Calculated properties

Q: What does HSE03 give for HfNi2Sn2Ti in Pmn2_1 (+4.5% biaxial strain parallel to (100)) (remark: doubtful: the gap is so narrow that the bands may be crossed or inverted)?
A: The calculated bandgap energy is 0.1 eV.

Q: What does HSE03 give for BaCaHf2O6 in Fm-3m?
A: The calculated bandgap energy is 5.0 eV.

Task: estimate the DFT (PBE) result for Al2LaO6Sb in R3 (constrained to the LaSbRu2O6 lattice).
Answer: calculated bandgap energy 3.3 eV

Q: What does HSEsol give for CuInO2 in P3m1?
A: The calculated bandgap energy is 0.0 eV.

Q: What does HSE06 hybrid DFT give for TiSiO4 in F-43m?
A: The calculated bandgap energy is 5.9 eV.

Task: estimate the GFN1-xTB (tight binding) result for C2Si3 in Cm (+1.6% [010] uniaxial strain).
Answer: calculated bandgap energy 0.0 eV

Task: estimate the HSE03 result for Sn2W in P6_222.
Answer: calculated bandgap energy 0.3 eV

Q: What does DFT (PBE) give for B1 OZn?
A: The calculated bandgap energy is 0.9 eV.
Experimentally, OZn (hexagonal) has a band gap of 3.3 eV (298 K, direct, approximate).

Task: estimate the DFT (PBE) result for CHfN2Ti2 in P3m1 (+2.4% biaxial (0001) strain at constant perpendicular cell length).
Answer: calculated bandgap energy 0.0 eV

Q: What does PBE0 give for Cd2SSe in Cm?
A: The calculated bandgap energy is 2.4 eV.

Task: estimate the DFT (PBEsol) result for BiH6Na in R-3 (+0.75% biaxial strain parallel to (0001)).
Answer: calculated bandgap energy 0.0 eV

Q: What does DFT (PBE) give for AsB2In2P3 in Pmm2?
A: The calculated bandgap energy is 0.0 eV.

Q: What does DFT (PBEsol) give for Al2InN3 in P3m1?
A: The calculated bandgap energy is 0.6 eV.

Q: What does DFT-LDA give for wurtzite ZnS in P63mc (+2.4% biaxial strain in the (0001) plane)?
A: The calculated bandgap energy is 1.7 eV.
In the lab, unstrained ZnS (2H, P63mc) shows a band gap of 3.91 eV (2 K, gap at Gamma).

Q: What does HSE06 hybrid DFT give for S4SnTi in I-4m2 (pressure: 3 GPa)?
A: The calculated bandgap energy is 1.2 eV.

Task: estimate the DFT (PBEsol) result for MgO4Zn3 in Amm2 (-3.6% biaxial (010) strain at constant perpendicular cell length).
Answer: calculated bandgap energy 1.3 eV
When MgO4Zn3 (alloy, P63mc) is measured, the band gap is 3.83 eV (film, optical absorption).